[r2SCAN+rVV10] BiMgRb (No. 129): cell volume per atom = 35.2 Å³ per atom
[r²SCAN] Zn6Pt2Rh (No. 12): cell volume per atom = 14.0 Å³ per atom
[r²SCAN] TiNi9Zn2 (P4/mmm): cell volume per atom = 11.1 Å³ per atom
[r2SCAN+rVV10] AuFr5PoO2 (No. 123): cell volume per atom = 40.6 Å³ per atom
[r2SCAN+rVV10] C10H18O4Sn2 (P-1): cell volume per atom = 10.0 Å³ per atom
[r²SCAN] Rb2Zn5As4 (Cmcm): cell volume per atom = 22.1 Å³ per atom [experiment: volume = 22.12 Å³/atom (173 K, diffraction)]
[r²SCAN] BiInPd2 (No. 123): cell volume per atom = 19.5 Å³ per atom
[r²SCAN] K2Mo3As4O20 (C2/c): cell volume per atom = 15.0 Å³ per atom [experiment: volume = 14.80 Å³/atom (293 K, diffraction)]
[r²SCAN] FeCo2S4 (No. 91): cell volume per atom = 16.0 Å³ per atom
[r2SCAN+rVV10] InCdNaCl4 (No. 11): cell volume per atom = 27.6 Å³ per atom
[r²SCAN] Ca2SrF7 (No. 12): cell volume per atom = 14.7 Å³ per atom
[r²SCAN] Zn2MgGd (No. 225): cell volume per atom = 19.9 Å³ per atom
[r²SCAN] Zn4MgSc2Ca (No. 166): cell volume per atom = 19.4 Å³ per atom
[r²SCAN] IrCs2F7 (No. 15): cell volume per atom = 18.3 Å³ per atom
[r2SCAN+rVV10] C4H10Cl2NOP (No. 14): cell volume per atom = 10.8 Å³ per atom [experiment: volume = 11.45 Å³/atom (173 K, diffraction)]
[r2SCAN+rVV10] InLa2Te (No. 63): cell volume per atom = 33.3 Å³ per atom
[r2SCAN+rVV10] IrSbBr6 (No. 5): cell volume per atom = 30.2 Å³ per atom
[r2SCAN+rVV10] TlLiNa2Cl4 (No. 63): cell volume per atom = 23.5 Å³ per atom
[r²SCAN] Ga7Pd2Mg3 (No. 166): cell volume per atom = 17.4 Å³ per atom
[r²SCAN] Rh3Ni4B4 (No. 71): cell volume per atom = 9.6 Å³ per atom
[r2SCAN+U] CuMn2O4 (copper manganite) (No. 74): cell volume per atom = 10.5 Å³ per atom [experiment: CuMn2O4 (Fd-3m): volume = 10.25 Å³/atom (diffraction)]
[r²SCAN] Mn2Os(CN)6 (manganese(II) hexacyanoosmate(II)) (No. 162): cell volume per atom = 14.2 Å³ per atom
[r2SCAN+rVV10] Zr6Rb4CCl18 (No. 12): cell volume per atom = 26.8 Å³ per atom
[r²SCAN] Ni9HfGe2 (No. 123): cell volume per atom = 11.5 Å³ per atom
[r²SCAN] CdLiCsF4 (No. 11): cell volume per atom = 16.4 Å³ per atom
[r²SCAN] Pd8SiAs2 (No. 12): cell volume per atom = 15.0 Å³ per atom
[r²SCAN] Co5FeS8 (F-43m): cell volume per atom = 15.2 Å³ per atom
[r²SCAN] Zr6BAs2 (No. 189): cell volume per atom = 18.8 Å³ per atom
[r²SCAN] PtMgBi2O6 (No. 14): cell volume per atom = 12.6 Å³ per atom
[r²SCAN] W3Nb2 (No. 139): cell volume per atom = 16.6 Å³ per atom
[r2SCAN+rVV10] C10H14N3O8P (No. 2): cell volume per atom = 9.3 Å³ per atom [experiment: volume = 10.29 Å³/atom (298 K, diffraction)]
[r²SCAN] Cd5Ac (No. 191): cell volume per atom = 25.2 Å³ per atom